Calculations on LaTiTaO6 (P-31c, No. 163) with DFT (PBEsol) yield a mean atomic volume of 13.3 Å^3/atom. Calculations on Y6Ge3Se2S (C2/m, No. 12) with PET-OMAD-S (machine-learned potential) yield a mean atomic volume of 23.6 Å^3/atom. Calculations on SiO2 (P21/c) with DFT (PBEsol) yield a mean atomic volume of 14.8 Å^3/atom. In the lab, SiO2 (P3221) shows a volume of 12.57 Å³/atom (diffraction). With r2SCAN meta-GGA, we obtain for In6GaP7 (R3m, No. 160) a mean atomic volume of 25.0 Å^3/atom. Calculations on GaAlAsBi (R3m, No. 160) with DFT (PBEsol) yield a mean atomic volume of 27.1 Å^3/atom. With r2SCAN+D3(BJ), we obtain for MgRuPdIn (F-43m) a mean atomic volume of 15.7 Å^3/atom. With vdW-DF-cx, we obtain for Ta2VC (P63/mmc, No. 194) a mean atomic volume of 13.9 Å^3/atom. Calculations on PoAlGaO4 (I-4m2, No. 119) with r2SCAN meta-GGA yield a mean atomic volume of 18.9 Å^3/atom. With r2SCAN meta-GGA, we obtain for In3Ga2AsSb4 (R3m, No. 160) a mean atomic volume of 31.3 Å^3/atom. With r2SCAN meta-GGA, we obtain for ScCo3B2 (P6/mmm, No. 191) (uniaxial strain ∥ [11-20]: +1%) a mean atomic volume of 10.1 Å^3/atom. In the lab, unstrained ScCo3B2 (P6/mmm) shows a volume of 10.27 Å³/atom (diffraction). Calculations on CuC4N2H4Cl2 (C2/m) (at 6 GPa) with HSE06+D3(BJ) yield a mean atomic volume of 9.7 Å^3/atom. Experimentally, CuC4N2H4Cl2 (C2/m) at ambient pressure has a volume of 11.66 Å³/atom (293 K, diffraction). With HSE06 hybrid DFT, we obtain for Ba4ZnCd (P2/m, No. 10) a mean atomic volume of 46.5 Å^3/atom. With vdW-DF3-opt1, we obtain for dimagnesium silicide (P4/nmm, No. 129) a mean atomic volume of 19.8 Å^3/atom. Measurements on Mg2Si (Fm-3m) find a volume of 21.22 Å³/atom (diffraction). Calculations on AgAlTe2 (P3m1) with LAK yield a mean atomic volume of 28.4 Å^3/atom. In the lab, AgAlTe2 (I-42d) shows a volume of 29.31 Å³/atom (diffraction). Calculations on H2HgNCl (Pmma, No. 51) (uniaxial strain ∥ [010]: +1%) with MACE-MPA-0+D3(BJ) (machine-learned potential) yield a mean atomic volume of 15.7 Å^3/atom. Calculations on AlBP2 (Pmn21, No. 31) with PET-OMat-S (machine-learned potential) yield a mean atomic volume of 15.9 Å^3/atom. With WC, we obtain for Mg3ZnO4 (Pmm2) (+1.5% biaxial strain in the (001) plane) a mean atomic volume of 11.4 Å^3/atom. Calculations on Ga2PSb (R3m) with HSE06 hybrid DFT yield a mean atomic volume of 24.5 Å^3/atom. With PET-OMat-S+D3(BJ) (machine-learned potential), we obtain for NaLi2ScP2 (P-3m1) a mean atomic volume of 15.4 Å^3/atom. With DFT (PBEsol), we obtain for Cd5SSe3Te (I4mm, No. 107) a mean atomic volume of 22.9 Å^3/atom. With HSE06 hybrid DFT, we obtain for V8Pd (I4/mmm) a mean atomic volume of 13.2 Å^3/atom. With DFT (PBEsol), we obtain for KZnSb (P4/nmm) a mean atomic volume of 28.1 Å^3/atom. As measured, KZnSb (P63/mmc) has a volume of 31.24 Å³/atom (diffraction). Calculations on MgHfIrAl (F-43m, No. 216) with SCAN yield a mean atomic volume of 15.9 Å^3/atom. Calculations on TaMn4Ru (F-43m, No. 216) (-1% (111) biaxial strain) with r2SCAN meta-GGA yield a mean atomic volume of 12.0 Å^3/atom. Calculations on ScGaN2 (P2/m, No. 10) (-2.4% (100) biaxial strain) with HSE06 hybrid DFT yield a mean atomic volume of 10.0 Å^3/atom. Calculations on Cd2Zn4TeSSe4 (P1, No. 1) with Stillinger-Weber (force field) yield a mean atomic volume of 24.8 Å^3/atom. With HSE06 hybrid DFT, we obtain for B12SiC (R3m, No. 160) a mean atomic volume of 7.9 Å^3/atom. With PET-OMAD-S (machine-learned potential), we obtain for Sc3Pb2 (R-3m, No. 166) a mean atomic volume of 25.8 Å^3/atom. With vdW-DF-cx, we obtain for Hf2NbTe6 (P-31m, No. 162) a mean atomic volume of 27.7 Å^3/atom. With PET-OMat-S (machine-learned potential), we obtain for Cr5Al (P4/mmm) a mean atomic volume of 12.5 Å^3/atom. With DFT (PBEsol), we obtain for Sr2SeH2 (I4/mmm, No. 139) a mean atomic volume of 19.5 Å^3/atom. With HSE06+D3(BJ), we obtain for ZrSn2S5Se (P3m1, No. 156) (-1.6% (0001) biaxial strain) a mean atomic volume of 21.6 Å^3/atom.